First-principles data

At the DFT-r2SCAN level, Au₆BaCa₃Cu₂ (space group R3m) shows a volume per atom of 21.1 Å3/atom.

At the DFT-r2SCAN level, Y4SeTe5 (space group C2/m) shows a volume per atom of 34.1 Å3/atom.

At the HSE06+D3 level, NbSI2 (space group C2) shows a computed energy band gap of 1.39 eV.

According to DFT (LDA), Zr2Sn (space group I4/mcm) has a D(E) averaged from about 0.2 eV below to about 0.2 eV above E_F of 0.532 states/eV per atom.

When Ga2S3 (Cc) is measured, the volume is 21.34 Å³/atom (294 K, diffraction). According to PET-OMAD-S (machine-learned potential), Ga₂S₃ (space group R3̄c) has a volume per atom of 18.0 Å3/atom.

According to DFT-PBEsol, MgS₄Te₂Zn₅ (space group R3) has a hole effective mass m_h* harmonically averaged over directions of 0.339 mₑ, a Hill shear modulus of 26.15 GPa, an E_VRH of 68.93 GPa, a single-crystal elastic constant C11 of 101.1 GPa and a single-crystal elastic constant C12 of 47.98 GPa.

According to DFT-r2SCAN, Hg₂Mg₃S₄Se (space group R3m) (+1.5% [112̄0]/[0001] shear strain) has an average nearest-neighbor distance of 2.487 Å, a shortest Mg–neighbor distance in the first coordination shell of 2.441 Å and a first-shell Mg bond distance (max.) of 2.540 Å.

At the HSEsol level, B2 GaRu ((001) plane strained biaxially by +0.75%) shows a D(E) averaged from about 0.2 eV below to about 0.2 eV above E_F of 0.534 states/eV per atom and a Fermi-surface average of v_F of 8.340 10⁵ m/s.

At the DFT-r2SCAN level, CaGaPt₂Zn (space group P4/nmm) shows a bulk modulus B of 117 GPa.

At the r2SCAN+rVV10 level, CdMg₃S₆Zn₂ (space group Cm) (remark: doubtful: it includes the strain energy of another functional's geometry) shows a heat of formation of -1.31 eV per atom.

At the PET-OMat-S (machine-learned potential) level, W3MoCu2Ga10 (space group P4/mmm) shows a min. optical phonon freq. at Γ (imag. as negative) of 44.78 1/cm.

Experimentally, CaMoO4 (I41/a) has a shear modulus of 40 GPa, a Young's modulus of 103 GPa, a C11 of 144.7 GPa (tetragonal, single crystal, 298 K), a C12 of 64.8 GPa (single crystal, 293 K) and a C13 of 46.6 GPa (tetragonal, single crystal, 298 K). At the DFT-r2SCAN level, scheelite-type CaMoO₄ (space group I4₁/a) shows a Hill shear modulus of 41.22 GPa, an E_VRH of 106.5 GPa, a single-crystal elastic constant C11 of 151.8 GPa, a single-crystal elastic constant C12 of 66.35 GPa and a single-crystal elastic constant C13 of 50.00 GPa.

At the DFT-r2SCAN level, Cl₃InK (space group R3) shows a hole effective mass m_h* harmonically averaged over directions of 1.425 mₑ.

At the rev-vdW-DF2 level, Cu₂MgO₄Zn (space group Pmm2) shows a unit-cell edge length a of 5.422 Å, a unit-cell edge length b of 5.455 Å, a lattice constant c of 2.981 Å, a crystal density of 5.288 g/cm3 and an average nearest-neighbor distance of 1.981 Å.

When InSe (hexagonal) is measured, the hole mass is 0.5 m_e (in the basal plane). At the rVV10 level, InSe (space group C2/m) (remark: doubtful: it relaxed to a cell whose proportions differ from the given one's by over 8%) shows a hole effective mass m_h* harmonically averaged over directions of 0.250 mₑ.

In the lab, CuS2Tl (I-42d) shows a volume of 21.87 Å³/atom (diffraction). At the BEEF-vdW level, CuS₂Tl (space group P4̄m2) shows a volume per atom of 23.7 Å3/atom.

At the PET-OMat-S (machine-learned potential) level, CuGa₁₂Nb₈Ni₃ (space group R3̄m) shows a bulk modulus B of 155 GPa.

According to Hartree-Fock, GeH3Cl (space group Cmc21) has a computed energy band gap of 13.41 eV.

At the DFT-HSE06 level, O₆RuSrTe (space group P312) shows a net spin moment of 0.22 μB/atom.

According to SCAN+rVV10, Cd₂Mg₂S₃Se (space group C2) (remark: doubtful: it includes the strain energy of another functional's geometry) has an energy relative to the ordered Amm2 structure of 0.242 meV/atom.

At the DFT-r2SCAN level, V8Zn (space group I4/mmm) (+1% uniaxial strain along [100], other dimensions held) shows an average nearest-neighbor distance of 2.565 Å, a shortest Zn–neighbor distance in the first coordination shell of 2.643 Å and a first-shell Zn bond distance (max.) of 3.086 Å.

At the DFT-HSE06 level, V5Pt (space group C2/m) shows a volume per atom of 13.2 Å3/atom.

According to DFT-r2SCAN, Pd₃Pt₂Si₄ (space group P3m1) has a D(E) averaged from about 0.2 eV below to about 0.2 eV above E_F of 0.389 states/eV per atom.

At the DFT-r2SCAN level, Co₄Fe₄MnNi (space group P4mm) (-1.5% axial strain in the [110] direction) shows a D(E) averaged from about 0.2 eV below to about 0.2 eV above E_F of 0.832 states/eV per atom, a spin polarization around the Fermi energy of -56.16 % and a maximum spin magnetic moment on a single atom of 3.073 μ_B.

According to PET-OMat-S (machine-learned potential), Hg₄Se₂Te₅Zn₃ (space group R3m) has a bulk modulus B of 39 GPa.

At the r2SCAN+SOC level, GeHf₄Si₂Zn (space group P6̄m2) shows a volume per atom of 19.7 Å3/atom.

According to PET-OMat-S (machine-learned potential), CsNa2P (space group Pmmn) has a min. optical phonon freq. at Γ (imag. as negative) of 39.14 1/cm.

According to GAM, GaO₈Pb₄V (space group Cmmm) (pressure: 2 GPa) has a hole effective mass m_h* harmonically averaged over directions of 0.455 mₑ.

According to DFT-r2SCAN, Ir₉MoV₂ (space group P4/mmm) has a heat of formation of -0.45 eV per atom.

At the DFT-HSE06 level, In₃LaMg₄ (space group P4/mmm) shows a computed energy band gap of 0.00 eV.

According to MACE-MPA-0 (machine-learned potential), KMg4As3 (space group R-3m) has a min. optical phonon freq. at Γ (imag. as negative) of 57.00 1/cm.

According to DFT-r2SCAN, Ga₅MgPt₄ (space group Cm) (+1% axial strain in the [001] direction) has a first-shell Pt bond distance (max.) of 3.091 Å and an average lateral strain of -0.346 %.